Compound, Symmetry, Case, experiment, Functional, Result
TiPtSi, F-43m, -, -, GW (G0W0 from PBE), "calculated direct gap E_g,dir 2.308 eV"
Ga₅AlP₆, Pm, "biaxial ε_∥ = -1.5%, (001) plane", -, GFN1-xTB (tight binding), cell volume per atom 21.8 Å^3/atom
Ti₆Fe₁₆Sn₇, Fm3̄m, -, -, DFT-PBE, lattice constant a 12.31 Å
AuAg7InSn, Pm, -, -, DFT (r2SCAN), formation energy from the elements 0.05 eV atom⁻¹
ordered Ga₀.₂₅Al₀.₇₅As, Cm, shear strain of +1.5% between the [001] and [010] directions, -, revPBE+D3(BJ), harmonic mean of the directional hole effective masses 0.245 m₀
YLuO₃, R32, "biaxial ε_∥ = +2%, (112̄0) plane", -, DFT-PBE, calculated electronic band gap 4.27 eV
GaAl₂P₃, I4̄m2, -, -, GFN1-xTB (tight binding), cell volume per atom 21.7 Å^3/atom
PtPdTe₂Se₂, Pm, +2.4% uniaxial strain parallel to [010], -, DFT-PBEsol, calculated electronic band gap 0.00 eV
BiNbO4, P-1, -, "a = 5.538, b = 7.618, c = 7.932 Å (single crystal, single-crystal X-ray diffraction, on the paper's own axes); BiNbO4 (phase not stated): density = 7.297 g/cm³ (from XRD lattice parameters)", DFT-PBEsol, density 7.511 g/cm^3; mean nearest-neighbour distance 1.982 Å; lattice constant a 5.518 Å; unit cell dimension b 7.638 Å; c-axis length 7.851 Å; shortest distance between bismuth and a neighbouring atom 2.197 Å
In2Al4AsPSb4, P3m1, -, -, DFT-PBE, density 4.389 g/cm^3; mean nearest-neighbour distance 2.618 Å; lattice constant a 4.351 Å; c-axis length 21.47 Å; In-site bond length averaged over the 4 nearest neighbours 2.767 Å
3C-SiC, F-43m, -, "smallest direct gap = 6.0 eV (3C, 298 K)", DFT-PBEsol, "calculated direct gap E_g,dir 4.503 eV"
NiWO4, P2/c, spins alternating (001) planes, "NiWO4 (P2/c): smallest direct gap = 3.0 eV (nanostructure, UV-Vis-NIR absorbance), ordered moment = 2.25 μB (for Ni, by neutron diffraction, on a single crystal)", B3LYP, "calculated direct gap E_g,dir 4.070 eV; maximum spin magnetic moment on a single atom 1.689 μ_B"
ReWS₃Se, -, 2D sheet, -, DFT (r2SCAN), calculated electronic band gap 0.00 eV
Ta₂CrN₃, P6̄2m, at 3 GPa, -, PET-OMat-S (machine-learned potential), cell volume per atom 10.7 Å^3/atom
MnFe₂Pd₃, P2/m, -, -, DFT (r2SCAN), mean density of states in a window of roughly ±0.2 eV centred on E_F 0.532 states/eV per atom; spin polarization near E_F -51.19 %; maximum spin magnetic moment on a single atom 4.046 μ_B
rock-salt LiBr, Fm-3m, -, "band gap = 7.6 eV (rock salt, mostly low-temperature values)", hybrid DFT (HSE06), "calculated direct gap E_g,dir 5.999 eV"